First-principles data

| Compound | Space group | System | experiment | Theory | Remark | Result |
|---|---|---|---|---|---|---|
| TiNbRu2 | Fm-3m, #225 | - | - | GGA-PBEsol | - | Fermi-surface average of vF 3.410 10⁵ m/s; Drude ħω_p (rms average over x, y and z) 4.743 eV; direction-averaged ρλ 9.258 10⁻¹⁶ Ω m² |
| hcp Hf | P63/mmc | - | - | r²SCAN | doubtful | Fermi-surface average of vF 4.287 10⁵ m/s |
| AgCuAl2 | P4mm | - | - | PBE+SOC | doubtful | Fermi-surface average of vF 8.801 10⁵ m/s |
| TiAl | P4/nmm, #129 | -1.5% uniaxial strain along [100], other dimensions held | - | vdW-DF-cx | doubtful | Fermi-surface average of vF 2.719 10⁵ m/s |
| 1T-PdTe2 | - | at 3 GPa | - | GGA-PBEsol | doubtful | Fermi-surface average of vF 6.645 10⁵ m/s |
| Zn2Bi | P6/mmm, #191 | - | - | GGA-PBEsol | - | Fermi-surface average of vF 12.46 10⁵ m/s |
| GaAl | C2/m, #12 | +3% biaxial strain in the (001) plane | - | LAK | - | Fermi-surface average of vF 13.84 10⁵ m/s |
| Sn | Pm-3m | - | - | WC+SOC | - | Fermi-surface average of vF 13.02 10⁵ m/s |
| rock-salt CrN | - | - | ordered moment 2.4 μB (for Cr, in the orthorhombic phase below the Néel point, by neutron diffraction) | GGA-PBE | not the ground state | Fermi-surface average of vF 2.138 10⁵ m/s; spin polarization near the Fermi level 71.81 %; maximum atom-resolved spin moment 2.317 μB |
| NbSSe | R3m, #160 | - | - | r2SCAN+D3(BJ) | - | Fermi-surface average of vF 2.236 10⁵ m/s |
| WMoNi2 | Pmm2, #25 | - | - | GGA-PBEsol | doubtful | Fermi-surface average of vF 3.275 10⁵ m/s |
| PdIr | R-3m | +2.4% biaxial strain in the (0001) plane | - | GGA-PBE | - | Fermi-surface average of vF 3.874 10⁵ m/s; total energy per atom referenced to zero strain 24.85 meV atom⁻¹; average in-plane stress (tensile positive) 10.62 GPa |
| ZrN | P-6m2, #187 | - | - | GGA-PBEsol | doubtful | Fermi-surface average of vF 3.192 10⁵ m/s |
| Co2NF | R3m, #160 | - | - | GGA-PBEsol | - | Fermi-surface average of vF 2.186 10⁵ m/s; maximum atom-resolved spin moment 1.874 μB |
| TiCo2Hg | Fm-3m, #225 | - | - | GGA-PBEsol | - | Fermi-surface average of vF 2.766 10⁵ m/s |
| Cr3Ge | Pm-3m, #221 | - | - | GGA-PBEsol | doubtful | Fermi-surface average of vF 2.242 10⁵ m/s |